Hg3ZnS4 in I-42m
functional: optB88-vdW
volume: 25.0 Å³ per atom

tetragonal Ga4BSb5 in I-4m2
functional: PBEsol
E_form: 0.07 eV atom⁻¹

Ge2STe in Cm, +1.5% biaxial strain in the (100) plane
functional: SevenNet-l3i5 (machine-learned potential)
remark: doubtful: it relaxed to a cell whose proportions differ from the given one's by over 8%
wavenumber of the lowest-lying optical phonon at the Brillouin zone centre (negative if imaginary): 48.11 cm^-1

KSrP in F-43m
functional: PBEsol
remark: doubtful
hole effective mass mh* harmonically averaged over directions: 1.312 m_0

PbGeTeO6 in P312
functional: MGGAC
hole effective mass mh* harmonically averaged over directions: 0.650 m_0

Na2InI3 in Immm
functional: PET-MAD-S 1.6 (machine-learned potential)
volume: 36.1 Å³ per atom

tetragonal Pd6YSb in P4/mmm
functional: r²SCAN
volume: 16.7 Å³ per atom

MgTiCuIn in P4mm
functional: HSE06
electronic DOS in a window of about ±0.2 eV centered on the Fermi energy: 0.521 states/eV per atom
average Fermi velocity: 4.127 10⁵ m/s

monoclinic Sc2SrTe4 in P2/m
functional: r²SCAN
E_form: -1.61 eV atom⁻¹

monoclinic Zn2Li2AsP in Cm, uniaxially strained by +1.2% along [100]
functional: r²SCAN
computed bandgap: 1.45 eV

cubic GaCuHf2 in Fm-3m
functional: r2SCAN+SOC
remark: doubtful: it includes the strain energy of another functional's geometry
E_form: -0.30 eV atom⁻¹

tetragonal Al3P2As in I-4m2
functional: LDA
wavenumber of the lowest-lying optical phonon at the Brillouin zone centre (negative if imaginary): 106.2 cm^-1

orthorhombic MgCdS2 in Pmn21, uniaxially strained by -1.2% along [001]
functional: r²SCAN
remark: without LO-TO splitting
ω_max(Γ): 352 cm^-1

beta-TeO3, (0001) biaxial strain, ε = -1%
functional: SOGGA11-X
computed bandgap: 5.20 eV
experiment: unstrained TeO3 (R-3c): optical gap 3.1 eV (at an unstated temperature, by diffuse reflectance)

chalcopyrite MgSiAs2 in I-42d
functional: r²SCAN
a: 5.911 Å
c-axis length: 10.70 Å
crystal density: 3.593 g/cm³
avg. NN distance rNN: 2.424 Å
mean nearest-neighbour (NN) distance of magnesium for a coordination number of 4: 2.614 Å
experiment: a = 5.908, c = 10.6 Å

hexagonal Ag2Rb2SeTe in P-6m2, -3% (10-10) biaxial strain, out-of-plane dimension fixed
functional: LDA
remark: without LO-TO splitting
ω_max(Γ): 201 cm^-1